[v2-sregTM] NiPd3Fe3Mn (space group Pmm2, no. 25): magnetization M = 1.75 μB per atom
[HSE06 hybrid DFT] Cs2RuCl5Br (space group I4mm), +1.5% uniaxial strain along [100]: magnetization M = 0.22 μB per atom
[r2SCAN meta-GGA] LaMnGe (space group P4/nmm) (remark: doubtful: it relaxed to a cell whose proportions differ from the given one's by over 8%): magnetization M = 1.28 μB per atom
[DFT (PBEsol)] Mo2NbTiO6 (space group R3, no. 146), at 10 GPa: magnetization M = 0.00 μB per atom
[PBEsol0] Mn2PbF6 (space group P-31m, no. 162), opposite spins on successive (11-20) layers: magnetization M = 0.00 μB per atom
[PBEsol+SOC] VNi5As (space group P4/mmm): magnetization M = 0.13 μB per atom
[LDA (VWN)] TiFe2Ga (space group Fm-3m): magnetization M = 0.22 μB per atom
[DFT (PBEsol)] MnNi (space group P4/mmm), on the lattice of MnPd: magnetization M = 0.00 μB per atom
[DFT (PBEsol)] Fe2CrCSn (space group P4/mmm, no. 123): magnetization M = 0.60 μB per atom
[DFT (PBEsol)] CoZnK2H6 (space group P-3m1, no. 164): magnetization M = 0.04 μB per atom
[MS0] NiGdSb2 (space group P4/nmm, no. 129): magnetization M = 1.79 μB per atom
[DFT (PBEsol)] Ni7PtCoFe3 (space group Pmmm, no. 47), (001) plane strained biaxially by -1%: magnetization M = 1.26 μB per atom
[PBE+U] Cr2YLiO6 (space group Pmn21, no. 31): magnetization M = 0.40 μB per atom
[WC] CrCl3 (space group Pm-3m, no. 221) (remark: not the ground state): magnetization M = 0.75 μB per atom [experiment: CrCl3 (rhombohedral low-temperature phase, R-3): saturation moment per atom 0.75 μB (in a saturating field, 2 K, magnetization)]
[r2SCAN meta-GGA] CuCoTi (space group I4mm, no. 107): magnetization M = 0.23 μB per atom
[HISS] Co3Fe2Re3 (space group Pm, no. 6): magnetization M = 0.63 μB per atom